Computed values

formula	symmetry	system	method	remark	result	experiment
Cd4SSe2Te	P-4m2	-	DFT-r2SCAN	-	me* 0.10 m_0	-
Zr4GaSi	I422	-	DFT-PBEsol	-	DOS within ~0.2 eV of EF 0.753 states/eV per atom; arithmetic mean of the Voigt and Reuss shear moduli 78.01 GPa; VRH-averaged elastic modulus E 193.5 GPa; C11 197.8 GPa; C12 84.31 GPa; C13 82.30 GPa	-
FeGe2	I4/mcm	-	DFT-PBEsol	-	V/N 14 Å^3/atom	-
RuSn2	I4/mcm	uniaxial ε_[100] = -2.4%, ε⊥ = 0	rSCAN	-	DOS within ~0.2 eV of EF 0.550 states/eV per atom	-
SnC	P63mc	uniaxial ε_[11-20] = +1.6%, ε⊥ = 0	optB88-vdW	-	calculated band gap 1.1 eV	-
Cu4ZnGe	P-1	-	PET-OMat-S (machine-learned potential)	without LO-TO splitting	highest Γ-point phonon frequency 226 1/cm	-
RhNiSi3Ge	P21/m	-	DFT-HSE06	doubtful: it includes the strain energy of another functional's geometry	formation energy from the elements -0.4 eV per atom	-
stannite-type Cu2ZnSiTe4	-	(110)-plane biaxial strain: -3%	GW (G0W0@r²SCAN)	-	calculated Eg (direct) 0.802 eV	unstrained Cu2ZnSiTe4 (stannite, I-42m): band gap = 1.47 eV (300 K, direct)
La7O5F11	C2	-	DFT-PBEsol	-	V/N 15 Å^3/atom	-
C10H2F4O2S	P-1	-	evGW@r²SCAN	-	calculated Eg (direct) 6.282 eV	-
chalcopyrite-type CuPN2	-	biaxially strained by +1.6% in the (100) plane, cell otherwise fixed	DD-PBE0	-	calculated band gap 3.2 eV	-
CuAlBr4	I-4	-	AM05	-	calculated band gap 2.8 eV	CuAlBr4 (P-42c): optical gap = 4.39 eV (powder, diffuse reflectance onset)
CaMg2Hf9C3	P-3m1	-	DFT (LDA)	doubtful: it includes the strain energy of another functional's geometry	formation energy from the elements -0.2 eV per atom	-
C18H12N4	P-1	biaxially strained by +3% in the (001) plane, cell otherwise fixed	HSE06+D3	-	calculated Eg (direct) 2.452 eV	-
Fe2Co2Al3Si	P4/mmm	P4/mmm-type order, 17% pairs of dissimilar atoms	N12	doubtful	net magnetization 0.0 Bohr magnetons per atom	-
CrRuFeAl	F-43m	-	LAK	-	net magnetization 0.8 Bohr magnetons per atom	-
MgHgTe2	Pmn21	+0.75% uniaxial strain along [010]	rSCAN	-	V/N 35 Å^3/atom	-
Na2RbAsF6	Fm-3m	-	evGW@r²SCAN	-	calculated band gap 5.9 eV	-
ScTiCu	P-62m	-	DFT-HSE06	-	DOS within ~0.2 eV of EF 0.490 states/eV per atom; spin polarisation of the electronic states near the Fermi level 53.55 %; maximum local spin moment 0.988 Bohr magnetons	-
Rb2K2HgP2	R-3m	-	DFT-r2SCAN	-	me* 0.30 m_0	-
SnCdSeTe	P21/m	cell parameters taken from SnGeSeTe	DFT-HSE06	-	calculated band gap 0.0 eV	-
Sc2GeO5	C2/c	uniaxial ε_[010] = +2%, ε⊥ = 0	AM05	-	me* 1.01 m_0	-
Ca3Ga2O6	I4/mmm	under uniaxial strain of +2% in the [100] direction	SCAN	-	strain energy per atom 0.761 meV per atom; stress along the uniaxial loading direction (positive for tension) 1.224 GPa	-
LaYSbP	R3m	-	DFT-PBEsol	-	minimum optical phonon frequency ω_min at the Γ point (imaginary modes negative) 108.2 1/cm	-
Ni9AuSn2	P4/mmm	-	PET-OMat-S (machine-learned potential)	-	minimum optical phonon frequency ω_min at the Γ point (imaginary modes negative) 75.71 1/cm	-
Sr2RuAlSe6	Fm-3m	-	MACE-MPA-0 (machine-learned potential)	without LO-TO splitting	highest Γ-point phonon frequency 248 1/cm	-
AlB3As4	R3m	+1% uniaxial strain along [1-100]	DFT-PBEsol	-	DOS within ~0.2 eV of EF 0.074 states/eV per atom; strain energy per atom 0.829 meV per atom; stress along the uniaxial loading direction (positive for tension) 1.819 GPa	-
TaAg3	Fm-3m	-	DFT (LDA)	-	calculated band gap 0.0 eV	-
ordered Hg0.6Zn0.4Te	Cm	-	DFT-PBEsol	-	formation energy from the elements -0.2 eV per atom	-
Zn2GeSn3O6	Cm	-	DFT-HSE06	-	density 5.479 g cm⁻³; average nearest-neighbor distance ⟨dNN⟩ 2.079 Å; lattice parameter along the a axis 15.20 Å; lattice constant b 5.323 Å; lattice parameter c 5.118 Å; cell angle beta (conventional cell) 106.3 degrees	-
Hf2Pd3Si4	P-3m1	-	DFT-PBEsol	-	formation energy from the elements -0.4 eV per atom	-
RbNa2Bi	Pmmn	-	DFT-PBEsol	-	arithmetic mean of the Voigt and Reuss shear moduli 6.60 GPa; VRH-averaged elastic modulus E 16.65 GPa; structural energy difference relative to the Fm-3m form 4.37 meV per atom; Voigt-Reuss-Hill Poisson ratio ν_VRH 0.261; polycrystalline longitudinal elastic wave velocity vl 2.327 km/s; transverse sound velocity vt of the polycrystalline aggregate 1.324 km/s	-